Q: What does DFT-PBE give for ordered W0.5Mo0.5O3 in #129?
A: The volume is 14.5 Å³/atom.

Task: estimate the HSE06@PBE result for Cd3HgZn2Te6 in P3m1 (at 4.5 GPa).
Answer: calculated smallest direct gap 1.275 eV

Q: What does PET-MAD-S 1.6 (machine-learned potential) give for a sheet of Sb4SeTe5?
A: The lowest optical phonon at the zone centre (negative if imaginary) is 37.93 cm⁻¹.

Task: estimate the PBE+D3(BJ) result for ordered FeSe0.25Te0.75 in #99.
Answer: volume 19.6 Å³/atom

Q: What does vdW-DF-cx give for TiVCl6 in #162 (uniaxial strain ε = -1.6% along [0001])?
A: The density of states within about 0.2 eV of the Fermi level is 0.686 states/eV per atom, the spin polarisation near the Fermi level is 76.70 % and the largest spin moment on one atom is 1.764 μB.

Q: What does DFT-PBEsol give for β-manganese(IV) oxide ((001) biaxial strain, ε∥ = -1.5%, ε⊥ = 0)?
A: The density of states within about 0.2 eV of the Fermi level is 0.253 states/eV per atom, the largest spin moment on one atom is 2.383 μB, the energy relative to the unstrained cell is 8.009 meV/atom and the mean in-plane stress, positive in tension is -9.150 GPa.
In the lab, unstrained MnO2 (P42/mnm) shows an ordered moment of 2.34 μB (for Mn).

Task: estimate the PET-OMat-S (machine-learned potential) result for CuBSe2 in Cm (at 5 GPa).
Answer: volume 17.2 Å³/atom

Q: What does DFT-PBE give for Li2RuAl in F-43m (remark: without LO-TO splitting)?
A: The highest zone-center phonon frequency is 442 cm-1.

Q: What does DFT-PBE give for ordered PbS0.6Se0.4 in #166?
A: The calculated smallest direct gap is 0.334 eV.

Task: estimate the PET-OMat-S (machine-learned potential) result for a nanosheet of MoReS2Se2 (+0.5% equibiaxial in-plane strain).
Answer: energy relative to the unstrained cell 0.515 meV/atom and mean in-plane stress, positive in tension 0.538 N/m

Q: What does HSE06@PBE give for Ga2TeSe in R3m (-1% biaxial strain in the (0001) plane)?
A: The calculated band gap is 0.89 eV.
In experiments on GaTe0.5Se0.5 (alloy, monoclinic, C2/m), the band gap is 1.8 eV (nanostructure, photoluminescence).

Q: What does DFT-r2SCAN give for hexagonal lanthanum sesquioxide?
A: The calculated band gap is 4.24 eV.
When La2O3 (P-3m1) is measured, the band gap is 6.0 eV (indirect, approximate).

Task: estimate the DFT (LDA) result for Ba2ZrTiO6 in #25 (remark: doubtful: it includes the strain energy of another functional's geometry).
Answer: formation energy -3.71 eV/atom

Q: What does CHGNet 0.3.0 (machine-learned potential) give for Ba2SnTiO6 in #123 ((110) plane strained biaxially by +1%)?
A: The energy relative to the unstrained cell is 2.284 meV/atom and the mean in-plane stress, positive in tension is 2.548 GPa.

Q: What does DFT-r2SCAN give for FeSi-type PtAl (P = 4 GPa) (remark: doubtful)?
A: The density of states within about 0.2 eV of the Fermi level is 0.149 states/eV per atom.

Task: estimate the GFN1-xTB (tight binding) result for SnSi5C6 in #156 (P = 6 GPa).
Answer: lowest optical phonon at the zone centre (negative if imaginary) 78.94 cm⁻¹

Task: estimate the DFT-PBEsol result for KAlRu2O6 in #44 ((001) plane strained biaxially by +1%).
Answer: energy relative to the unstrained cell 1.785 meV/atom and mean in-plane stress, positive in tension 2.849 GPa

Q: What does DFT-PBEsol give for SnGe2 in #58 (remark: doubtful: it includes the strain energy of another functional's geometry)?
A: The formation energy is 0.26 eV/atom.

Q: What does DFT-PBEsol give for ZrGeO4 in Cmmm (+1% uniaxial strain along [100])?
A: The static dielectric constant is 24.4.

Task: estimate the DFT-PBE result for MnFe4B2Ge in I4/mcm.
Answer: net magnetic moment 1.09 μB/atom

Q: What does MACE-MPA-0 (machine-learned potential) give for TiZr2VN4 in #99?
A: The lowest optical phonon at the zone centre (negative if imaginary) is 104.7 cm⁻¹.

Q: What does MS2 give for TiNiGa in #189?
A: The density of states within about 0.2 eV of the Fermi level is 0.513 states/eV per atom.

Task: estimate the DFT-PBE result for LaLuAl2O6 in R32.
Answer: density 7.184 g/cm³, mean distance to the nearest neighbour 1.997 Å, lattice constant a 5.351 Å, lattice constant c 12.97 Å and mean distance from the Lu site to its 3 nearest neighbours 2.247 Å

Q: What does DFT-PBEsol give for Na3AgH4O4 in #8 (uniaxial strain ε = -1.5% along [010])?
A: The mean electron effective mass is 0.41 m_e.